First-principles data

Task: estimate the HSE result for Ag4CdGe2S7 (Cc).
Answer: calculated min. direct gap 1.92 eV and calculated Eg^SOC 1.84 eV

Q: What does HSE give for Ba2As2Se5 (P21, monoclinic)?
A: The calculated E_gap is 1.6 eV.
Experiment gives it a band gap of 1.45 eV (monoclinic Ba2As2Se5 type, powder, diffuse reflectance).

Task: estimate the r²SCAN result for the (11-2) surface plane of ordered Hf2.5Zr0.5C2 (C2/m, monoclinic).
Answer: surface energy per unit area 1.9 J m⁻²

Task: estimate the r²SCAN result for TiSe (P-6m2, hexagonal).
Answer: total magnetic moment per atom 0.0 μ_B/atom

Q: What does r²SCAN give for ZrMn6Ge6 (P6/mmm)?
A: The cell volume per atom is 14 Å³ per atom.
In the lab, it shows a volume of 14.27 Å³/atom (diffraction).

Task: estimate the AFQMC on cohesion (against r²SCAN+rVV10) result for K2CuAs (Cmcm).
Answer: AFQMC correction to E_coh -0.21 eV/atom

Task: estimate the r²SCAN+rVV10 result for SrCa2P2 (P-3m1, trigonal).
Answer: incompressibility 45 GPa

Q: What does r²SCAN give for Sr4Nb5O15 (C2/m, monoclinic)?
A: The incompressibility is 196 GPa.

Task: estimate the a learned potential, harmonic, on a structure that the potential relaxed and DFT didn't result for Na2TlBi (Fm-3m).
Answer: wavenumber of the lowest-lying q = 0 optical phonon computed with an ML potential (negative for an unstable mode) 26 cm-1, MLIP highest zone-center phonon frequency without the non-analytical correction 160 cm-1, MLIP-predicted frequency of the softest cell-doubling mode (negative for an unstable mode) -28 cm-1, wavenumber of the largest imaginary mode from a machine-learned force field (written as negative, 0 if absent) -28 cm-1 and highest phonon wavenumber calculated with a machine-learning force field 171 cm-1

Task: estimate the HSE06+D3 result for P2O3F4 (Pcca).
Answer: formation energy from the elements -2.4 eV/atom

Task: estimate the HSE result for Sr2OTe (P4/nmm, tetragonal).
Answer: calculated min. direct gap 1.97 eV

Task: estimate the r²SCAN+D4 result for C6O3N6 (P63/m, hexagonal).
Answer: incompressibility 8 GPa

Task: estimate the r²SCAN result for Gd2O2Te (I4/mmm, tetragonal).
Answer: modulus of rigidity (G) 41 GPa and elastic modulus (E) 106 GPa

Task: estimate the r²SCAN+rVV10 result for Ti5In2Sb (Fmmm, orthorhombic).
Answer: formation energy from the elements -0.4 eV/atom

Q: What does r²SCAN give for ScCrGe2 (Pbam)?
A: The formation energy from the elements is -0.5 eV/atom.

Task: estimate the r²SCAN result for the (121) surface of NdNiO3 (Pnma).
Answer: E_vac − EF 5.8 eV